r²SCAN gives ordered ZnSe$_{0.5}$S$_{0.25}$Te$_{0.25}$ [Pm, monoclinic] a calculated electronic band gap of 1.24 eV.

GGA-PBEsol gives BaSiO$_3$ [R$\bar{3}$m, rhombohedral] (-1.2% biaxial strain in the (11-20) plane) a calculated electronic band gap of 3.79 eV.

PET-OMat-S (machine-learned potential) predicts that Sc6Si2GeSe3 [C2/m] has an arithmetic mean of the Voigt and Reuss shear moduli of 42.22 GPa, a polycrystalline Young's modulus (Hill) of 106.2 GPa, a Γ-point frequency of the computational cell's topmost phonon branch of 329.7 cm^-1, an enthalpy of mixing ΔH$_{mix}$ from the R$\bar{3}$m end members Sc$_2$GeSe and Sc$_2$SiSe of 0.065 meV per atom, a Poisson's ratio (Hill) of 0.258 and an isotropic aggregate V$_P$ of 5.532 km/s.

r²SCAN predicts that Ag2VPO6 [C2/m] (-1% biaxial strain in the (010) plane) has a strain energy per atom of 1.031 meV per atom and an average in-plane stress (σ$_{xx}$ + σ$_{yy}$)/2 (tensile > 0) of -1.378 GPa.

TM gives GaAl3N4 [R-3m] (-2% biaxial strain in the (0001) plane) a strain energy per atom of 15.58 meV per atom and an average in-plane stress (σ$_{xx}$ + σ$_{yy}$)/2 (tensile > 0) of -14.99 GPa.

HSE gives SnIn$_2$ZnO$_6$ [R3, rhombohedral] (-1.2% uniaxial strain along [0001]) a calculated electronic band gap of 2.98 eV.

MACE-MPA-0 (machine-learned potential) predicts that PtPdSr$_2$H$_8$ [C2/m, monoclinic] has a volume per atom of 12.7 Å3/atom.

GGA-PBEsol predicts that Ba$_2$SF$_2$ [P$\bar{3}$m1, trigonal] has a n$_∞$ (orientational average) of 1.852 and a double refraction (n$_e$ − n$_o$) of -0.066.

HSE gives Ba$_2$SeH$_2$ [I4/mmm, tetragonal] an effective mass of electrons of 0.46 m_e.

GGA-PBEsol predicts that In$_2$Cu$_3$Ni [P$\bar{3}$m1, trigonal] (+1.2% biaxial strain in the (10-10) plane) has a calculated electronic band gap of 0.00 eV.

vdW-DF3-opt2 gives Ag$_3$Ge [Pm$\bar{3}$m, cubic] a volume per atom of 17.4 Å3/atom.

HSEsol predicts that Ir$_6$Y$_2$B [Fm$\bar{3}$m, cubic] has an average DOS within approximately ±0.2 eV of the Fermi level of 0.330 states/eV per atom.

r²SCAN predicts that Zn$_2$Pb$_3$Se$_2$Te$_3$ [Cm, monoclinic] has an effective mass of electrons of 0.23 m_e.

GGA-PBEsol gives AgYSSe [Cmm2, orthorhombic] a calculated min. direct gap of 0.930 eV.

GGA-PBEsol gives Ba$_2$CN$_2$Br$_2$ [C2/m, monoclinic] a calculated min. direct gap of 4.063 eV.

vdW-DF2 gives Sn$_2$CuAu$_2$Ni [Immm, orthorhombic] an average DOS within approximately ±0.2 eV of the Fermi level of 0.559 states/eV per atom.

GGA-PBEsol predicts that ordered Cd$_{0.6}$Mg$_{0.4}$Se$_{0.4}$Te$_{0.6}$ [R3m, rhombohedral] has a bulk modulus B$_0$ of 42 GPa.

r2SCAN+D3(BJ) predicts that W$_2$C$_3$ [P6$_3$/mmc, hexagonal] (remark: without LO-TO splitting) has a top zone-centre optical mode of 738 cm^-1.

r²SCAN predicts that HfSnSi$_2$O$_8$ [Cmmm, orthorhombic] (remark: without LO-TO splitting) has a top zone-centre optical mode of 876 cm^-1.

GGA-PBEsol predicts that Zr2GeSnO8 [I-4] (remark: without LO-TO splitting) has a top zone-centre optical mode of 736 cm^-1.

r²SCAN predicts that ordered Sc$_{0.75}$Ga$_{0.25}$N [Pmmm, orthorhombic] has a unit cell dimension a of 3.145 angstrom, a cell parameter along the b axis of 4.485 angstrom, a cell parameter along the c axis of 6.245 angstrom, a volumetric mass density of 4.912 g/cm3, an average nearest-neighbor distance of 2.201 angstrom and a shortest Sc–X distance (X in the first shell) of 2.194 angstrom.

r2SCAN+SOC predicts that Cd3Zn2SeS3Te [Cm] (remark: doubtful: it includes the strain energy of another functional's geometry) has an E$_{form}$ of -0.77 eV atom⁻¹.

r²SCAN gives AlZn$_2$Ca [R$\bar{3}$m, rhombohedral] a (ρλ)_ab of 10.74 10⁻¹⁶ Ω m² and an out-of-plane (c-axis) ρλ product of 17.45 10⁻¹⁶ Ω m².

HSE gives Ta3Ir [Pm-3n] (on the lattice of Mo3Ir) an average DOS within approximately ±0.2 eV of the Fermi level of 0.205 states/eV per atom.

MACE-MPA-0 (machine-learned potential) gives ScCa$_2$O$_3$Cl [P4/nmm, tetragonal] a volume per atom of 15.8 Å3/atom.

r2SCAN-L predicts that scheelite-type MoSrO$_4$ has a volume per atom of 14.7 Å3/atom. Experimentally, it has a volume of 14.55 Å³/atom (diffraction).

r²SCAN predicts that YGa2Ge2 [P-3m1] has an intrinsic resistivity at 300 K of 24.3 uOhm cm.

r²SCAN predicts that SnCdO$_3$ [P2$_1$/m, monoclinic] has a unit cell dimension a of 5.833 angstrom, a cell parameter along the b axis of 3.253 angstrom, a cell parameter along the c axis of 8.340 angstrom, a volumetric mass density of 6.184 g/cm3, an average nearest-neighbor distance of 2.056 angstrom and a lattice angle β of the conventional cell of 108.7 degrees. Experiment gives SnCdO3 (perovskite type, Pnma) a density of 7.615 g/cm³ (X-ray cell volume).

SOGGA predicts that YCoSi [P4/nmm] has a magnetic moment per atom of 0.03 μB per atom.

r²SCAN predicts that epsilon-TiO has an average DOS within approximately ±0.2 eV of the Fermi level of 0.110 states/eV per atom, an orientationally averaged unscreened plasma frequency of 1.932 eV, a Drude ħω_p (ab-plane component) of 1.929 eV, a Drude plasma frequency for light polarized along c of 1.939 eV, an orientation-averaged ρλ product of 54.23 10⁻¹⁶ Ω m² and a (ρλ)_ab of 52.46 10⁻¹⁶ Ω m².

DD-r2SCANH predicts that LiKS [P4/nmm, tetragonal] has a calculated electronic band gap of 5.27 eV.

r²SCAN gives rocksalt AlAs [Fm$\bar{3}$m, cubic] an average DOS within approximately ±0.2 eV of the Fermi level of 0.349 states/eV per atom, a ⟨v$_F$⟩ of 7.430 10⁵ m/s and a total energy per atom referenced to the zinc-blende (B3) structure of 364.2 meV per atom.